crystal & symmetry & case & experiment & theory & remark & result \\
\hline
ordered Zr0.75Ti0.25N & #123 & point defect Hf_Zr (site 1 of 2), doped at 1 in 12, biaxially strained by +0.75% in the (001) plane & - & r²SCAN+SOC & - & density of states within about 0.4 eV of the Fermi level 0.382 states/eV per atom \\
InAlO3 & #12 & (100) facet, 6.4 Å thin film & - & PBE & - & mean distance to the nearest neighbour 1.868 Å; distance between the film's outermost nuclei 4.212 Å; shortest distance between two atoms 1.790 Å \\
ordered Ba0.5Sr0.5 & #221 & - & - & PBEsol & - & bulk modulus 10 GPa \\
Y2BNBr2 & - & 2D form & - & PBE & doubtful & work function 4.7 eV \\
ZrHfO4 & I-4m2 & Al substituting for Hf, 1 in 5 & - & vdW-DF-cx & - & net spin moment of the cell 1 μB; largest spin moment on one atom 0.202 μB \\
akimotoite (MgSiO3) & R-3 & - & volume 8.75 Å³/atom (diffraction) & rigid-ion Morse (force field) & - & volume 9 Å³/atom \\
ordered Sn0.25Ge0.125Si0.625 & #6 & point defect Si_i^{×}, cell size N_atoms = 32 & - & LDA & - & largest shift of a host atom 0.721 Å \\
CaCdSi2O6 & #15 & point defect V_Cd^{×}, cell size N_atoms = 40 & - & LDA & doubtful: the moment doesn't fit the electron count, so bands are partly filled on this k-mesh & calculated widest gap near the Fermi level 3.788 eV; calculated gap between filled and empty levels 0.000 eV \\
WMoSi4 & I41/amd & - & - & PBE & - & calculated band gap 0.0 eV \\
CdO & #225 & (001) facet, 14.1 Å thin film & - & LDA & - & density of states within about 0.2 eV of the Fermi level 0.204 states/eV per atom \\
SrSnP & - & slab cut parallel to the (100) plane, film thickness ~9 Å, plane indexed on the ordered lattice, Sb replacing the outermost Sn atoms & - & PBEsol & - & work function 3.7 eV \\
ordered Sn0.0625Ge0.0625Si0.875 & #38 & - & - & HSE06 & - & calculated band gap 1.0 eV \\
ordered W0.25Mo0.75Se2 & #25 & point defect Mo_Se^{×} (site 4 of 4), 24-atom supercell, elemental reference states & - & rev-vdW-DF2 & - & formation energy 4.9 eV \\
AlGa2N3 & #36 & point defect O_N (next to 2 Al and 2 Ga), with 16.7% oxygen & - & PBEsol & doubtful: the moment doesn't fit the electron count, so bands are partly filled on this k-mesh & net spin moment of the cell 0.504 μB; largest spin moment on one atom 0.066 μB \\
BaBiO2Cl & #63 & (100) facet, 5.8 Å thin film & - & PBEsol+D3(BJ) & - & ionization energy 6.2 eV \\
TaSi & #194 & - & - & PET-OMat-S (machine-learned potential) & - & formation energy 0.2 eV/atom \\